Simulation summary

Sr2NbRuO6 [P4/mbm] was studied in SevenNet-0 (machine-learned potential), where its cell volume per atom equals 13.1 Å³/atom. Within DFT-PBE, ordered Sn0.375Ge0.625 [#156] (biaxial ε∥ = -0.5%, (0001) plane) is found to have a calculated E_gap of 0.00 eV. Within MACE-MPA-0 (machine-learned potential), ordered PtNiSi0.5Ge1.5 [#6] is found to have a GH of 51.16 GPa and a VRH Young's modulus of 136.2 GPa. Within RPBE, ZrTi3O8 [Cmmm] (remark: doubtful) is found to have a me* of 1.07 m₀. ferroelectric NaNO2 (under uniaxial strain of +1.6% in the [001] direction, other dimensions fixed) was studied in BLYP+D3(BJ), where its calculated lowest direct band-gap energy E_dir equals 2.480 eV. As measured, unstrained NaNO2 (Imm2) has an optical gap of 3.14 eV (293 K). Mo2Se3Te [P3m1] was studied in DFT (LDA), where its cell volume per atom equals 20.7 Å³/atom. B2 TiRu [Pm-3m] (at 2 GPa) was studied in DFT-PBEsol, where its cell volume per atom equals 14.0 Å³/atom. As measured, TiRu (Pm-3m) at ambient pressure has a volume of 14.47 Å³/atom (diffraction). Within DFT-PBEsol, SiGe [R3] is found to have a calculated lowest direct band-gap energy E_dir of 0.336 eV. ordered GaP0.5As0.5 [#35] (under uniaxial strain of -3% in the [100] direction, other dimensions fixed) was studied in DFT-PBEsol, where its mean nearest-neighbour distance equals 2.356 Å, its shortest As–neighbor distance in the first coordination shell equals 2.394 Å and its largest As–ligand distance in the first coordination shell equals 2.431 Å. H2CdTiO4 [Pm] was studied in MACE-MPA-0 (machine-learned potential), where its bulk modulus K equals 93 GPa. Cd2Zn [#139] was studied in DFT-PBE (remark: without LO-TO splitting), where its highest phonon wavenumber at q = 0 (without LO–TO splitting) equals 166 cm⁻¹. Within optB88-vdW, SnZnO2 [P4mm] (remark: doubtful) is found to have a me* of 0.33 m₀. Ba2ZrSnO6 [#123] was studied in WC (remark: doubtful: it includes the strain energy of another functional's geometry), where its formation energy equals -2.83 eV/atom. CoNi [#227] was studied in DFT-PBEsol, where its electronic DOS in a window of about ±0.4 eV centered on the Fermi energy equals 1.199 states/eV per atom, its electron spin polarization in an energy window around EF equals -63.95 %, its largest single-site spin moment (m_max) equals 1.598 μB and its total energy with respect to the R-3m-ordered phase equals -0.282 meV per atom. Measurements on CoNi (alloy, Fm-3m) find an ordered moment of 1.8 μB (for Co, neutron diffuse scattering). hexagonal close-packed W was studied in PW91, where its lowest zone-center optical phonon frequency (negative if imaginary) equals 27.28 cm⁻¹. K2MnNiF7 [#74] was studied in PBE+U, where its calculated lowest unoccupied minus highest occupied band energy on the Brillouin-zone sampling grid (can exceed the band gap, 0 if smaller than 0.1 eV) equals 1.68 eV. Within r²SCAN+D3(BJ), MoSeTe [#187] (biaxial ε∥ = -1.5%, (0001) plane) is found to have a cell volume per atom of 22.3 Å³/atom. CdZnSnO4 [#26] was studied in DFT-PBE, where its cell length a equals 3.293 Å, its b lattice parameter equals 5.291 Å, its cell parameter along the c axis equals 10.82 Å, its volumetric mass density equals 6.350 g/cc, its mean nearest-neighbour distance equals 2.029 Å and its shortest Cd–neighbor distance in the first coordination shell equals 2.206 Å. PtS [P42/mmc] (-1% biaxial strain in the (001) plane) was studied in DFT-PBEsol, where its lattice strain perpendicular to the (001) planes equals 0.866 %. gamma-Nb4N3 [I4/mmm] was studied in DFT-r2SCAN, where its electronic DOS in a window of about ±0.2 eV centered on the Fermi energy equals 0.371 states/eV per atom. SiC [#194] was studied in PET-OMAD-S (machine-learned potential), where its GH equals 143.4 GPa, its VRH Young's modulus equals 345.3 GPa, its C11 equals 439.6 GPa, its C12 equals 104.5 GPa, its C13 equals 20.72 GPa and its C33 equals 580.7 GPa. When SiC (phase not stated) is measured, the shear modulus is 190 GPa (ceramic). When SiC (α (mainly 6H), P63mc) is measured, the Young's modulus is 410 GPa (ceramic, 99.3% dense, sintered with 3700 ppm B, minor graphite). Within HSE06@PBE, ordered MgBr0.5Cl1.5 [#8] is found to have a calculated E_gap of 6.17 eV. Within GFN1-xTB (tight binding), gamma-CuBr [F-43m] (+2% uniaxial strain along [111], other dimensions held) is found to have a calculated lowest direct band-gap energy E_dir of 2.157 eV. In experiments on unstrained CuBr (F-43m), the band gap is 3.08 eV. AuSbAsCl [#156] (under 2 GPa) was studied in PW91, where its electronic DOS in a window of about ±0.4 eV centered on the Fermi energy equals 0.445 states/eV per atom. A sheet of HfSnS4 was studied in MACE-MPA-0 (machine-learned potential), where its lowest zone-center optical phonon frequency (negative if imaginary) equals 55.65 cm⁻¹. Within SevenNet-l3i5 (machine-learned potential), NiAs-type NiSe (remark: doubtful: it includes the strain energy of another functional's geometry) is found to have an energy difference ΔE with respect to the R3m phase of 62.36 meV per atom. HfGeSiO6 [P2] was studied in PW91 (remark: doubtful: it includes the strain energy of another functional's geometry), where its formation energy equals -2.51 eV/atom. Within DFT-r2SCAN, CrSn2 [P6422] (remark: not the ground state) is found to have a density of states at the Fermi level of 0.600 states/eV per atom and a largest single-site spin moment (m_max) of 3.767 μB. PbCdSeTe [#160] (under 2 GPa) was studied in DFT-PBE, where its lowest zone-center optical phonon frequency (negative if imaginary) equals 60.51 cm⁻¹. BaNaSi4 [#10] was studied in PET-OMAD-S (machine-learned potential), where its bulk modulus K equals 49 GPa. cubic BaTiO3 [Pm-3m] was studied in RPBE, where its calculated E_gap equals 1.78 eV. Measurements on it find a band gap of 3.41 eV (thermal gap from high-temperature equilibrium conductivity (above 600 C), conductivity minimum vs PO2). ZnGeSi2O7 [#5] (in the unit cell of ZnSnSi2O7) was studied in DFT-PBEsol, where its mean nearest-neighbour distance equals 1.720 Å and its mean distance d_avg of the 6 nearest atoms from the Ge site equals 1.964 Å.